[PBE+D3] rock-salt LiCl (space group Fm-3m), (110) surface, 10.7 Å film: electron affinity = 1.62 eV
[r²SCAN] monoclinic SiO2(010) (space group #9), 8.7 Å film: electron affinity = 4.34 eV [lab value: SiO2 (amorphous): electron affinity = 0.9 eV (300 K, approximate)]
[HSE06@PBE] wurtzite AlN (space group P63mc), (10-10) surface, 10.8 Å film: electron affinity = 2.58 eV [lab value: AlN (wurtzite, P63mc): electron affinity = 1.9 eV (298 K)]
[PBE] monoclinic LaLuO3(010) (space group #11), 7.5 Å film: electron affinity = 1.42 eV
[PBE] GeCrTe3, Al_Cr in a sheet, 25% Al: electron affinity = 4.40 eV
[r²SCAN] SnGeSiN4, (100) film, about 14 Å thick (on the ordered crystal's own axes): electron affinity = 4.91 eV
[HSEsol] tetragonal AgCuO(100) (space group #95), 8.8 Å film: electron affinity = 5.56 eV
[LDA] trigonal ordered AlP0.5Sb0.5(11-20) (space group #156), 10.2 Å film: electron affinity = 4.19 eV
[PBEsol] rhombohedral PbSnSSe(11-20) (space group #160), 6.3 Å film: electron affinity = 3.99 eV
[PBEsol] rhombohedral ordered Ge0.75Si0.25(11-20) (space group #160), 9.9 Å film, hydrogen-capped: electron affinity = 3.52 eV
[LDA] rock-salt RbCl(001), 13.1 Å film: electron affinity = 1.67 eV [lab value: RbCl (Fm-3m): electron affinity = 0.5 eV (film, photoelectric yield with synchrotron radiation)]
[PBE] lithium niobite (LiNbO2), (11-20) facet, 7.2 Å film: electron affinity = 2.62 eV
[HSE06] monoclinic La3LuO6(010) (space group #8), 7.7 Å film: electron affinity = 1.04 eV
[r²SCAN+rVV10] orthorhombic PbSn3O4 (space group #25), isolated sheet, 2 layers (remark: doubtful): electron affinity = 3.94 eV
[PBE+D3(BJ)] monoclinic Bi3SbTe6 (space group #6), isolated sheet, 1 layer: electron affinity = 4.27 eV
[PBEsol] orthorhombic CsRbSiBrI5(010) (space group #44), 4.0 Å film: electron affinity = 4.48 eV
[PBEsol] CdHg2Te3, (010)-oriented film, about 14 Å thick ({110} on the underlying cubic axes): electron affinity = 4.43 eV
[PBEsol+D3] rhombohedral ordered In0.5Al0.5N(11-20) (space group #160), 10.0 Å film: electron affinity = 4.28 eV
[HSE06@PBE] orthorhombic BaSiN2(001) (space group #64), 3.8 Å film: electron affinity = 1.26 eV
[r²SCAN] orthorhombic GeSc2Se2Te2(100) (space group #44), 8.6 Å film: electron affinity = 4.04 eV
[PBEsol] ZnS, (10-10)-oriented film, about 10 Å thick, with Te for the outermost S: electron affinity = 3.53 eV
[PBE] cubic SrH2(111) (space group #225), 16.9 Å film: electron affinity = 2.72 eV
[PBEsol] wurtzite CdSe(11-20) (space group #186), 4.3 Å film: electron affinity = 3.75 eV [lab value: CdSe (hexagonal, P63mc): electron affinity = 4.95 eV]
[HSE06@PBE] rock-salt CsCl(001), 3.4 Å film: electron affinity = 1.04 eV
[PBE+D3(BJ)] orthorhombic As (space group #64), isolated sheet, 2 layers: electron affinity = 4.10 eV
[PBE] cubic CdTe(110), 7.0 Å film: electron affinity = 3.84 eV [lab value: CdTe (cubic, F-43m): electron affinity = 4.28 eV]
[r²SCAN] W2MoTeS3Se2, isolated sheet (remark: doubtful): electron affinity = 3.61 eV
[LDA] 1T-HfSe2 (space group #164), isolated sheet, 3 layers: electron affinity = 5.35 eV
[SCAN] GeSnSTe (space group R3m), (11-20) surface, 8.3 Å film: electron affinity = 3.98 eV
[r²SCAN+rVV10] β-InSe, isolated sheet, 1 layer: electron affinity = 4.22 eV [lab value: InSe (layered, R3m): electron affinity = 4.45 eV (few layers)]
[LDA] orthorhombic ordered WS1.5Se0.5 (space group #31), isolated sheet, 1 layer (remark: doubtful): electron affinity = 4.18 eV
[PW91] trigonal CaMg2Bi2(0001) (space group #164), 22.8 Å film: electron affinity = 2.88 eV